{"formula": "LuAl", "sg": "Pbcm", "xc": "r2SCAN meta-GGA", "calculated VBM–CBM gap [eV]": 0.00}
{"formula": "gamma-CuBr", "sg": "F-43m", "xc": "HSE06 hybrid DFT", "calculated VBM–CBM gap [eV]": 2.22, "observed": "band gap 2.91 eV (zinc blende, 300 K)"}
{"formula": "PbZrO4", "sg": "P2/c", "xc": "G0W0 with spin-orbit coupling", "calculated VBM–CBM gap [eV]": 3.39}
{"formula": "Ti3C2N", "sg": "Immm", "xc": "r2SCAN meta-GGA", "calculated VBM–CBM gap [eV]": 0.00}
{"formula": "Sr2Mg(CO3)3", "sg": "P31c", "xc": "r2SCAN meta-GGA", "calculated VBM–CBM gap [eV]": 5.12}
{"formula": "La2BiO2", "sg": "I4/mmm", "xc": "r2SCAN meta-GGA", "calculated VBM–CBM gap [eV]": 0.00}
{"formula": "KSrP3O9", "sg": "P-1", "xc": "HSE06 hybrid DFT", "calculated VBM–CBM gap [eV]": 7.48}
{"formula": "Rb4OBr2", "sg": "I4/mmm", "xc": "r²SCAN+rVV10", "calculated VBM–CBM gap [eV]": 0.80}
{"formula": "Na2SiO3", "sg": "Cmc21", "xc": "HSE06 hybrid DFT", "calculated VBM–CBM gap [eV]": 5.75}
{"formula": "Hg3MnS4", "sg": "R3m", "xc": "HSE06 hybrid DFT", "calculated VBM–CBM gap [eV]": 0.93}
{"formula": "ordered MgSe0.2S0.8", "sg": "I4/mmm", "xc": "HSE06 hybrid DFT", "calculated VBM–CBM gap [eV]": 3.53}
{"formula": "LiIn2AsS2", "sg": "I-4m2", "xc": "HSE06 hybrid DFT", "calculated VBM–CBM gap [eV]": 1.58}
{"formula": "zincblende BePo", "xc": "r2SCAN meta-GGA", "calculated VBM–CBM gap [eV]": 1.97}
{"formula": "BaSe3", "sg": "P-421m", "xc": "r²SCAN+rVV10", "calculated VBM–CBM gap [eV]": 1.32, "observed": "band gap 1.6 eV (powder, optical absorption edge)"}
{"formula": "oxide argyrodite Li6O(PO4)Br", "xc": "HSE06 hybrid DFT", "calculated VBM–CBM gap [eV]": 7.06}
{"formula": "MgCdZn2S4", "sg": "I-42m", "xc": "r2SCAN meta-GGA", "calculated VBM–CBM gap [eV]": 2.61}
{"formula": "Hf2S3", "sg": "C2/m", "xc": "r2SCAN meta-GGA", "calculated VBM–CBM gap [eV]": 0.00}
{"formula": "InSiS3", "sg": "R-3", "xc": "HSE06 hybrid DFT", "calculated VBM–CBM gap [eV]": 2.50}
{"formula": "Na3Au2Sn", "sg": "Fmm2", "xc": "r2SCAN meta-GGA", "calculated VBM–CBM gap [eV]": 0.00}
{"formula": "Ca2SnO4", "sg": "Pbam", "xc": "HSE06 hybrid DFT", "calculated VBM–CBM gap [eV]": 4.50, "observed": "band gap 5.05 eV"}
{"formula": "CaAg2GeSe4", "sg": "P-42m", "xc": "HSE06 hybrid DFT", "calculated VBM–CBM gap [eV]": 1.20}
{"formula": "Fe3Al2Si3", "sg": "P-1", "xc": "HSE06 hybrid DFT", "calculated VBM–CBM gap [eV]": 1.00, "observed": "band gap 0.18 eV (polycrystal, Arrhenius plot of resistivity)"}
{"formula": "NiTi4S8", "sg": "C2/m", "xc": "r2SCAN meta-GGA", "calculated VBM–CBM gap [eV]": 0.00}
{"formula": "AsTe5", "sg": "P-3m1", "xc": "r²SCAN+rVV10", "calculated VBM–CBM gap [eV]": 0.00}
{"formula": "CaHPO4", "sg": "P1", "xc": "HSE06 hybrid DFT", "calculated VBM–CBM gap [eV]": 7.38}
{"formula": "NiTaO4", "sg": "Cmmm", "xc": "r2SCAN meta-GGA", "calculated VBM–CBM gap [eV]": 0.45}
{"formula": "α-Zn2V2O7", "sg": "C2/c", "xc": "GW (G₀W₀@HSE06)", "calculated VBM–CBM gap [eV]": 4.86}
{"formula": "ZnInSbSe", "sg": "R3m", "xc": "QSGW", "calculated VBM–CBM gap [eV]": 0.43}
{"formula": "Y2MnFeO6", "sg": "P21/c", "xc": "HSEsol", "calculated VBM–CBM gap [eV]": 1.74}
{"formula": "β-SnS", "sg": "Cmcm", "xc": "HSE06 hybrid DFT", "calculated VBM–CBM gap [eV]": 0.56, "observed": "SnS (orthorhombic, Pnma): band gap 1.07 eV (ceramic)"}
{"formula": "AgCu3Se3", "sg": "R-3", "xc": "r2SCAN meta-GGA", "calculated VBM–CBM gap [eV]": 0.00}
{"formula": "InSiTe3", "sg": "P-31m", "case": "start: r²SCAN", "xc": "GW (G₀W₀@r²SCAN)", "calculated VBM–CBM gap [eV]": 0.86}